Calculations on Sr2SI2 [R-3m] with vdW-DF-cx yield a wavenumber of the lowest-lying optical phonon at the Brillouin zone centre (negative if imaginary) of 47.77 cm^-1. With MS-PBEl, we obtain for Si4C3Ge [P-43m] (+3% biaxial strain in the (001) plane, other dimensions held) an E$_{strained}$ − E$_{unstrained}$ of 25.40 meV per atom and an average of the two in-plane principal stresses (tension taken as positive) of 10.28 GPa. Calculations on Ga$_3$Al$_2$P$_2$Sb$_3$ [R3m, no. 160] with r2SCAN yield a heat of formation of -0.35 eV atom⁻¹. With TM, we obtain for Y3AsTe2 [P-3m1] (-0.75% biaxial strain in the (0001) plane) an electronic DOS in a window of about ±0.2 eV centered on the Fermi energy of 0.453 states/eV per atom, an E$_{strained}$ − E$_{unstrained}$ of 0.877 meV per atom and an average of the two in-plane principal stresses (tension taken as positive) of -0.679 GPa. With LDA, we obtain for Na$_4$ZnAs$_2$ [R-3m, no. 166] a heat of formation of -0.39 eV atom⁻¹. Calculations on Cs$_2$ScCl$_5$ [P4/mmm, no. 123] with r2SCAN yield a volume of 35.7 A^3/atom. With SevenNet-l3i5 (machine-learned potential), we obtain for TaAu [P4/mmm] a heat of formation of -0.01 eV atom⁻¹. Calculations on RbGeSbBr6 [P312] (-1% uniaxial strain along [0001]) with PBEsol (remark: without LO-TO splitting) yield a highest phonon wavenumber at q = 0 (without LO–TO splitting) of 190 cm^-1. With r²SCAN+D3(BJ), we obtain for LiBa$_4$AgC$_2$O$_{10}$ [I-42m, no. 121] a calculated bandgap of 1.92 eV. With PBEsol+SOC, we obtain for CsAcF$_4$ [P4/mmm, no. 123] (under uniaxial strain of +3% in the [001] direction) an E$_{strained}$ − E$_{unstrained}$ of 3.705 meV per atom and a tension-positive uniaxial stress of 1.924 GPa. Calculations on SrCa$_2$N$_2$ [P-3m1, no. 164] with SevenNet-0 (machine-learned potential) yield a wavenumber of the lowest-lying optical phonon at the Brillouin zone centre (negative if imaginary) of 105.0 cm^-1. With PET-OMAD-S (machine-learned potential), we obtain for TiSe [P-6m2, no. 187] (remark: without LO-TO splitting) a highest phonon wavenumber at q = 0 (without LO–TO splitting) of 297 cm^-1. Calculations on GeSi4C5 [I-4] with GFN1-xTB (tight binding) yield a calculated bandgap of 2.08 eV. With SevenNet-l3i5+D3(BJ) (machine-learned potential), we obtain for Mg3ZnHg2O6 [Pm] a heat of formation of -1.73 eV atom⁻¹. Calculations on L12 YAl$_3$ with PBEsol yield an electronic DOS in a window of about ±0.2 eV centered on the Fermi energy of 0.305 states/eV per atom, a mean Fermi speed of 8.102 10⁵ m/s, an unscreened plasma energy averaged over polarisation directions of 5.807 eV, a directionally averaged resistivity–mean free path product of 14.08 10⁻¹⁶ Ω m² and an E − E(P63/mmc) of 2.23 meV per atom. With SG4, we obtain for BaCaAs2 [P-6m2] (+1% uniaxial strain along [1-100]) a wavenumber of the lowest-lying optical phonon at the Brillouin zone centre (negative if imaginary) of 92.38 cm^-1. With PET-OMAD-S+D3(BJ) (machine-learned potential), we obtain for AlSCl [P3m1, no. 156] (under uniaxial strain of +1% in the [1-100] direction) a volume of 22.1 A^3/atom. Calculations on Ra$_2$Mg$_4$Se$_3$S$_3$ [C2, no. 5] with SCAN (remark: doubtful: it includes the strain energy of another functional's geometry) yield a heat of formation of -1.78 eV atom⁻¹. Calculations on Ba$_{10}$SrLa [I4/mmm, no. 139] with PBEsol yield a heat of formation of 0.05 eV atom⁻¹. With r2SCAN, we obtain for SrCuInSe3 [P21/m] (remark: without LO-TO splitting) a highest phonon wavenumber at q = 0 (without LO–TO splitting) of 201 cm^-1. Calculations on ordered Ca$_{0.25}$Sr$_{0.75}$S [P4/mmm, no. 123] ((100) in-plane biaxial strain of -1.5%) with LDA yield a volume of 24.5 A^3/atom. With HSE06+D3(BJ), we obtain for Bi4SOSe2Cl4 [Cm, #8] a calculated E$_g$^dir of 2.280 eV. With TASK, we obtain for InAl4N2As3 [I-4m2] an electronic DOS in a window of about ±0.2 eV centered on the Fermi energy of 0.072 states/eV per atom. With AM05, we obtain for BaCuInSn [R3m, no. 160] a volume of 28.0 A^3/atom. With rVV10, we obtain for C$_2$HgN$_2$ [I-42d, no. 122] (at 1.5 GPa) a volume of 18.5 A^3/atom. In the lab, C2HgN2 (I-42d) at ambient pressure shows a volume of 20.64 Å³/atom (diffraction). Calculations on HgInCl [F-43m, no. 216] with B1WC yield a calculated E$_g$^dir of 2.630 eV. Calculations on SrAu$_2$Sn [R-3m, no. 166] with LDA yield an electronic DOS in a window of about ±0.2 eV centered on the Fermi energy of 0.402 states/eV per atom and a mean Fermi speed of 8.149 10⁵ m/s. Calculations on YCo$_2$P$_2$ [I4/mmm, no. 139] with PBEsol yield a heat of formation of -1.14 eV atom⁻¹. With LDA, we obtain for VPd2Pt [P4/mmm] a heat of formation of -0.32 eV atom⁻¹. Calculations on Zr$_2$CuSb$_3$ [P-4m2, no. 115] with r2SCAN yield a D$_{calc}$ of 7.628 g cm⁻³, a mean nearest-neighbour distance of 2.889 Å, a cell parameter a of 3.926 Å, a unit cell dimension c of 8.632 Å and a ⟨d⟩ from the Cu site to its 8 NNs of 2.890 Å. When Zr2CuSb3 (P-4m2) is measured, a = 3.94 Å (powder X-ray diffraction). With vdW-DF3-opt1, we obtain for BaZnSnSi$_2$ [I-4m2, no. 119] a calculated bandgap of 0.00 eV. With r2SCAN, we obtain for Ca$_3$AgAl$_3$Sn$_2$ [P-62m, no. 189] a resistivity ρ at 300 K of 33.0 μΩ·cm.